First-principles data

According to PBE+D3(BJ), SnZnSe2 [R3m] has a bulk modulus of 28 GPa.
At the DFT (LDA) level, a (11-20)-oriented surface of In2AlP2As [P3m1] (8.2 Å thick layer) shows a CBM depth below vacuum of 4.27 eV.
According to DFT-PBEsol, the (110) surface of IrO2 [Pa-3] (5.2 Å film) (remark: doubtful: the cells may differ in a second way, such as a distortion that only some of them made, so their differences needn't come from the stated change) has a surface formation energy of 2.11 J/m².
At the DFT-PBEsol level, a (11-20)-oriented surface of ordered Mg0.75Zn0.25O [R-3m] (7.6 Å thick layer) shows a valence band maximum below the vacuum level of 4.70 eV.
At the DFT-PBE level, the (001) surface of YN [Fm-3m] (7.2 Å film) (remark: doubtful: it includes the strain energy of another functional's geometry) shows a surface formation energy of 0.93 J/m².
According to revPBE+D3, a sheet of InAlS3 [Cm] (2 ML) (remark: doubtful) has a valence band maximum below the vacuum level of 6.53 eV.
At the PET-OMat-S+D3(BJ) (machine-learned potential) level, PbCd5Se3S2Te [Cm] shows a highest Gamma-point phonon wavenumber of the calculated cell of 268.1 cm-1 and an enthalpy of mixing ΔH_mix from the Cm end members PbCd5Se5Te and PbCd5S5Te of 6.189 meV per atom.
At the LAK level, a neutral Si-on-Ge antisite in Ge3Si3N8 [R3] (28-atom cell) shows a calculated max. energy gap near EF of 4.122 eV and a calculated energy gap between occupied and unoccupied states of 4.122 eV.
According to DFT-PBEsol, a (001)-oriented surface of scheelite-type YVO4 [I41/a] (8.3 Å thick layer) has a valence band maximum below the vacuum level of 7.29 eV.
At the DFT-PBE level, Hf3ZrCN3 [Amm2] shows a heat of formation of -1.61 eV atom⁻¹.
According to DFT-PBEsol, a (001)-oriented surface of CoNiAl2 [P21] (4.6 Å thick layer) has a D(E) averaged from about 0.2 eV below to about 0.2 eV above EF of 0.898 states/eV per atom.
According to DFT-PBEsol, the (11-20) surface of RuPt [P-6m2] (9.6 Å film) has a work function Φ of 4.97 eV.
According to DFT-PBEsol, a (110)-oriented surface of ScTaGe4 [F222] (8.8 Å thick layer) has a work function Φ of 4.20 eV.
At the rSCAN level, a (100)-oriented surface of ordered Hf0.5Ti0.5O2 [I-4m2] (5.8 Å thick layer) shows a valence band maximum below the vacuum level of 6.95 eV.
At the r2SCAN+rVV10 level, aluminum-site iron in In2AlGaP2As2 [Fmm2] (site fraction 1/4) (remark: doubtful: it includes the strain energy of another functional's geometry) shows a substitution energy of 1.97 eV.
At the PET-OMat-S (machine-learned potential) level, TiNiSi2 [Pmmn] shows a min. optical phonon freq. at Γ (imag. as negative) of 128.2 cm-1.
According to PBE0, scandium-site lead in ScPO4 [I-4] (site fraction 1/4) has a calculated max. energy gap near EF of 4.541 eV, a calculated energy gap between occupied and unoccupied states of 2.116 eV, a net spin magnetisation per cell of 1 μB and a largest atomic spin magnetic moment of 0.134 μB. In experiments on undoped ScPO4 (I41/amd), the optical gap is 7.5 eV (powder, exciton peak in VUV luminescence excitation spectrum).
At the PET-OMat-S (machine-learned potential) level, Mg2Cd3ZnTe6 [C222] shows a heat of formation of -0.60 eV atom⁻¹.
At the PBE+D3(BJ) level, a sheet of HfTaSe4 [P2/m] (1-layer-thick film) shows a work function Φ of 4.79 eV.
According to DFT-PBE, a (001) film of Hg (about 8 Å thick, with Zn for the outermost Hg) has an average nearest-neighbor distance ⟨dNN⟩ of 2.726 Å, a thickness t measured between outermost atomic centres of 3.169 Å and a dNN between a substituted site and the rest of the film of 2.726 Å.
According to DFT-PBE, a (11-20)-oriented surface of PbCdSTe [R3m] (6.4 Å thick layer) has an average nearest-neighbor distance ⟨dNN⟩ of 2.693 Å, a height difference between the highest and lowest nuclei in the film of 5.373 Å and a smallest interatomic separation of 2.519 Å.
At the DFT-PBEsol level, tantalum-site titanium in ordered Ta0.5Nb0.5P [P-6m2] (site fraction 1/9) shows a D(E) averaged from about 0.4 eV below to about 0.4 eV above EF of 0.295 states/eV per atom.
According to PET-OMat-S (machine-learned potential), the (11-20) surface of Y3In2N5 [R-3m] (6.9 Å film) has a surface formation energy of 1.70 J/m².
According to r2SCAN0, gallium-site silicon (site 1 of 5) in InGa5PSb5 [Pmm2] (Si doping level: 10%) has a calculated energy gap between occupied and unoccupied states of 0.000 eV.